DFT results

HfSn3Zr4N2 (Fmmm, orthorhombic)
functional: HSE03
density of states within about 0.2 eV of the Fermi energy: 0.616 states/eV per atom

GaSc4N5 (I4/m, tetragonal)
functional: SevenNet-l3i5 (machine-learned potential)
elastic stiffness coefficient c44: 135.6 GPa
ν (Hill average): 0.252
longitudinal sound speed in the polycrystalline material: 8.825 km s⁻¹
polycrystalline shear wave velocity: 5.081 km s⁻¹
Debye temperature (elastic): 749.2 K

MgSrF2 (R-3m, rhombohedral)
functional: PET-MAD-S 1.6 (machine-learned potential)
remark: without LO-TO splitting
maximum zone-center phonon frequency (no LO-TO splitting): 356 cm-1

SrHOI (P63mc, hexagonal), biaxial ε_∥ = -2%, (0001) plane
functional: MACE-MPA-0 (machine-learned potential)
volume: 22.8 Å³ per atom

MgSc2Zn (Fm-3m, cubic)
functional: PBEsol
density of states within about 0.2 eV of the Fermi energy: 1.029 states/eV per atom
mean magnitude of the group velocity on the Fermi surface: 2.454 10⁵ m/s
Hill-averaged shear modulus G_H: 38.47 GPa
E_VRH: 96.22 GPa
elastic stiffness coefficient c11: 88.63 GPa
elastic stiffness coefficient c12: 52.11 GPa

Mg2BiPO6 (Cmcm, orthorhombic)
functional: PBEsol
formation energy: -2.35 eV per atom

MgCd3SeTe2S (Pm, monoclinic)
functional: r2SCAN
electron effective mass: 0.13 m0

scheelite-type ScVO4
functional: MS-B86bl
calculated VBM–CBM gap: 2.61 eV
expt.: ScVO4 (I41/amd): optical gap 3.49 eV (77 K, lowest band of the luminescence excitation spectrum)

Zn6Te5S (Cm), +2% biaxial strain in the (001) plane
functional: r2SCAN+D3(BJ)
lowest Γ-point phonon frequency excluding acoustic modes (imaginary reported as negative): 36.87 cm-1

YInO2S (P4mm)
functional: SevenNet-l3i5+D3(BJ) (machine-learned potential)
bulk modulus K: 83 GPa

RaAuSF (P4/nmm, tetragonal), with the lattice vectors of RaAgSF
functional: r2SCAN
calculated E_g (direct): 0.627 eV

TiTaSi2 (P2/m, monoclinic)
functional: AM05
density of states within about 0.2 eV of the Fermi energy: 0.755 states/eV per atom
mean magnitude of the group velocity on the Fermi surface: 4.280 10⁵ m/s

MgCd4Se5 (R3m, rhombohedral)
functional: r2SCAN
remark: without LO-TO splitting
maximum zone-center phonon frequency (no LO-TO splitting): 301 cm-1

Li4BaSb2 (R-3m, rhombohedral)
functional: MVS
electron effective mass: 0.43 m0

LiAgF2 (R-3m)
functional: vdW-DF2
formation energy: -2.31 eV per atom

Pt2CuAl (I4/mmm)
functional: r2SCAN
volume: 13.8 Å³ per atom